Simulation summary

In experiments on Si (Fd-3m) at ambient pressure, the volume is 20.02 Å³/atom (298 K, diffraction). At the hybrid DFT (HSE06) level, bct Si [I4/mmm] (at 2 GPa) shows a volume per atom of 20.7 A^3/atom. According to DFT (LDA), Nb2TiMo [F-43m] has a volume per atom of 16.1 A^3/atom.